DFT results

- HgZnS2 (space group Pna21): DFT (r2SCAN) electron mass parallel to the c-axis 0.12 m₀, conduction-band effective mass along b 0.13 m₀, electron effective mass along [100] 0.14 m₀
- Ba2CuCl6 (space group P21/c): r2SCAN+rVV10 V/N 27.2 Å³/atom
- orthorhombic Ag2(NO3)Br (space group Pnma): DFT (r2SCAN) average net Bader charge per Ag atom 0.66 e, average net Bader charge per N atom 0.87 e, average net Bader charge per Br atom -0.48 e, average net Bader charge per O atom -0.57 e
- orthorhombic HfCu7Al5 (space group Imm2): DFT (r2SCAN) average Bader volume of Hf 15.4 Å^3, average Bader volume of Cu 15.2 Å^3, average Bader volume of Al 10.7 Å^3
- tetragonal BaNi2As4 (space group I4/mmm): DFT (r2SCAN) magnitude of C_Q(Ni) 2.19 MHz, highest ν_NQR(Ni) 1.09 MHz, arsenic electric field gradient (V_zz) -17.6 ×10²¹ V/m², electric field gradient asymmetry η at the arsenic nucleus 0.98, magnitude of C_Q(As) 133 MHz, highest ν_NQR(As) 76.1 MHz
- orthorhombic Ag2Se (silver(I) selenide) (space group Cmcm): hybrid DFT (HSE06) computed E_g 1.38 eV; vs measured: Ag2Se (P212121): band gap 0.15 eV
- monoclinic Hf3Ni7Si4 (space group C2/m): DFT (r2SCAN) reflectivity at 450 nm 47 %, reflectivity at 550 nm 52 %, reflectivity at 633 nm 53 %, reflectivity at 650 nm 53 %
- SbBO4 (space group I41/amd): DFT (r2SCAN) electron effective mass for density of states calculations 0.30 m₀, conduction band effective density of states N_c at room temperature 4.2e+18 per cm³, ΔE to next CB 1.67 eV, hole eff. mass 2.0 m₀, m_h* (DOS) 3.1 m₀, effective DOS N_v (T = 300 K) 1.4e+20 per cm³
- hexagonal BaCaReN3 (space group P63/mmc): DFT (r2SCAN) electron effective mass for density of states calculations 3.7 m₀, conduction band effective density of states N_c at room temperature 1.8e+20 per cm³, ΔE to next CB 0.29 eV, hole eff. mass 0.90 m₀, m_h* (DOS) 7.3 m₀, effective DOS N_v (T = 300 K) 5e+20 per cm³
- triclinic BaSiTe3 (space group P-1): r2SCAN+rVV10 K/μ 1.78, longitudinal sound velocity v_L 2.57 km s⁻¹, sound velocity v_T (shear mode) 1.46 km s⁻¹, Debye-averaged speed of sound 1.62 km s⁻¹, T_D 147 K, minimum lattice thermal conductivity 0.28 W/mK
- TiNbCu2Sn4 (space group P4mm): DFT (r2SCAN) free-carrier plasma energy without interband screening 2.41 eV, lowest of the three principal unscreened plasma energies 1.77 eV, lowest plasmon energy 15.46 eV, solar absorptance α_s (opaque) 44 %, visible transmittance T_vis at a film thickness of 10 nm 16 %, bandwidth of hyperbolic dispersion 0.00 eV
- tetragonal V3Mn2Al (space group P4mm): DFT (r2SCAN) V/N 13.5 Å³/atom
- triclinic C13H3BBr6F2N2S (space group P-1): r2SCAN + spin-orbit coupling valence-band spin splitting Δ_v 0.00 meV, spin-splitting coefficient α_VB 0.00 eV Å, CB spin splitting 0.00 meV, SOC-induced spin-splitting parameter α (conduction band) 0.00 eV Å
- triclinic Y3CoAg (space group P-1): DFT (r2SCAN) maximum spin moment within an atomic sphere 1.22 Bohr magnetons
- tetragonal Ca2Au5Ga2 (space group P4/mmm): DFT (r2SCAN) reflectivity at 450 nm 64 %, reflectivity at 550 nm 68 %, reflectivity at 633 nm 72 %, reflectivity at 650 nm 72 %
- orthorhombic CaYCuSe3 (space group Cmcm): DFT (r2SCAN) energy above the convex hull 0.0 meV/atom, crystal binding energy relative to isolated atoms 4.68 eV/atom, ρ 5.10 g/cm3
- HfTiNbAu (space group P4mm): DFT (r2SCAN) electronic density of states at the Fermi level N(E_F) 0.96 per eV per atom
- tetragonal Tl3Zn2F7 (space group I4/mmm): hybrid DFT (HSE06) computed E_g^dir 4.83 eV, computed E_g (with SOC) 4.63 eV, computed min. direct gap (incl. SOC) 4.64 eV
- L12 PaIr3: DFT (r2SCAN) CIELAB lightness L* 77, color coordinate a* -2, CIE b* 5, C*_ab 5
- tetragonal Zr2CoAu (space group P4/mmm): DFT (r2SCAN) density of states at the Fermi energy including spin-orbit interaction 0.83 per eV per atom
- tetragonal KIn4Br5 (space group I4/m): r2SCAN+rVV10 computed E_g^dir 1.80 eV
- monoclinic Pb2HgO2IBr (space group Cm): r2SCAN+rVV10 V/N 24.4 Å³/atom
- LiAg2BrCl2 (space group Cmc21): hybrid DFT (HSE06) computed E_g^dir 3.34 eV, computed E_g (with SOC) 3.22 eV
- orthorhombic NaScPaSe4 (space group Imma): r2SCAN+rVV10 magnitude of the Pa spin magnetic moment with spin-orbit coupling 0.89 Bohr magnetons